Simulation summary

formula  space group  case  method  remark  result  measured
Al2Au2Y  I4/mmm  -  DFT-LDA  -  electronic DOS in a window of about ±0.2 eV centered on the Fermi energy 0.524 states/eV per atom  -
Zn7CdS7Se  P3m1  -  Stillinger-Weber (force field)  -  K0 81 GPa  -
AuRuSc2  P42/mmc  -  r2SCAN meta-GGA  -  E_f -0.78 eV/atom  -
Mo2AgScO8  P-3m1  -  AM05  -  theoretical energy gap 3.13 eV  -
PbCd2SiAs4  I-42m  -  MS0  doubtful: it includes the strain energy of another functional's geometry  E_f -0.03 eV/atom  -
Ru2Ir3Cr  Amm2  -  r2SCAN meta-GGA  -  length of lattice vector a 4.278 Å; lattice constant b 2.705 Å; length of lattice vector c 14.05 Å; ρ 16.96 g/cc; average distance from each atom to its closest neighbor 2.631 Å; shortest Ru nearest-neighbour distance 2.609 Å  -
TlNiS  C2/m  -  HSE06 hybrid DFT  doubtful: it relaxed to a cell whose proportions differ from the given one's by over 8%; without LO-TO splitting  highest phonon wavenumber at q = 0 (without LO–TO splitting) 386 cm-1  -
PtNi2IrSc2  C2/c  +1.12% [001]/[010] shear strain  DFT (PBEsol)  -  electronic DOS in a window of about ±0.4 eV centered on the Fermi energy 0.861 states/eV per atom; strain energy 0.470 meV atom⁻¹; shear stress τ 0.901 GPa  -
orthorhombic WP  -  -  DFT-LDA  -  electronic DOS in a window of about ±0.2 eV centered on the Fermi energy 0.400 states/eV per atom  -
Al4SiC4  P63mc  -  HSE06 hybrid DFT  -  theoretical energy gap 1.97 eV  band gap 2.5 eV (hexagonal wurtzite-type Al4SiC4, phase modulated spectroscopic ellipsometry)
FeV3TiZr  R3m  -  r2SCAN+rVV10  -  volume 14.8 Å³ per atom  -
YGdP2  R-3m  -  PET-OMat-S (machine-learned potential)  -  K0 79 GPa  -
Al3Cu2Zn  P4/mmm  -  SevenNet-0 (machine-learned potential)  doubtful: it relaxed to a cell whose proportions differ from the given one's by over 8%; without LO-TO splitting  highest phonon wavenumber at q = 0 (without LO–TO splitting) 370 cm-1  -
In2PAs  P-3m1  -  HSE06 hybrid DFT  -  electronic DOS in a window of about ±0.4 eV centered on the Fermi energy 0.257 states/eV per atom  -
InPt5Ge  P4/mmm  +1.5% (001) biaxial strain  HSE06 hybrid DFT  -  electronic DOS in a window of about ±0.2 eV centered on the Fermi energy 0.373 states/eV per atom; strain energy 6.129 meV atom⁻¹; average in-plane stress (tensile positive) 3.945 GPa  -
V3MoS4Se4  P3m1  -  r2SCAN+rVV10  -  electronic DOS in a window of about ±0.4 eV centered on the Fermi energy 0.585 states/eV per atom; degree of spin polarisation around EF 52.79 %; maximum local spin moment 1.262 μ_B  -
HfY2MgO6  R3  -  r2SCAN meta-GGA  -  volume 12.6 Å³ per atom  -
Cu3BaO4  Cmmm  under uniaxial strain of -2.25% in the [100] direction, other dimensions fixed  DFT (PBEsol)  doubtful  net spin moment 0.05 Bohr magnetons per atom  -
CdAg2SiS2Se2  C2  -  HSE06 hybrid DFT  -  theoretical smallest direct gap 1.901 eV; median optical transition energy 6.526 eV  -
Pd2ZrMg  I4mm  -  EAM (force field)  -  K0 110 GPa  -
Sr3W2N6  I4/mmm  -  DFT (PBEsol)  -  electronic DOS in a window of about ±0.4 eV centered on the Fermi energy 0.118 states/eV per atom  -
Hg3STe2  P1  -  MACE-MPA-0 (machine-learned potential)  -  elastic Debye temperature θD 108.7 K  -
Sc2YTe3  P-3m1  -  MACE-MPA-0 (machine-learned potential)  -  frequency of the lowest Γ-point optical mode (negative values denote imaginary frequencies) 67.01 cm-1  -
AlIn2YSb4  I4/mmm  -  HSE06 hybrid DFT  -  theoretical energy gap 0.00 eV  -
Fe2Ca3O5Br2  I4/mmm  -  WC  doubtful: it includes the strain energy of another functional's geometry  E_f -2.33 eV/atom  -
ZrIn3La3Te8  R-3m  constrained to the Y3In3ZrTe8 lattice  mTASK  -  electronic DOS in a window of about ±0.4 eV centered on the Fermi energy 0.087 states/eV per atom  -
SnPb7Se8  Fm-3m  -  DFT (PBEsol)  -  volume 28.0 Å³ per atom  -
TiAuTl2  P4/mmm  -  MACE-MPA-0 (machine-learned potential)  -  volume 21.2 Å³ per atom  -
AgPd2RhMg4  R-3m  +1.5% (11-20) biaxial strain  SevenNet-0 (machine-learned potential)  -  volume 16.7 Å³ per atom  -
Hf2S  P63/mmc  -  r2SCAN+SOC  -  volume 19.3 Å³ per atom  -
Al3CuPt  I4mm  -  r2SCAN meta-GGA  -  E_f -0.48 eV/atom  -
LiAg3  Pm-3m  -  MACE-MPA-0 (machine-learned potential)  -  volume 17.3 Å³ per atom  -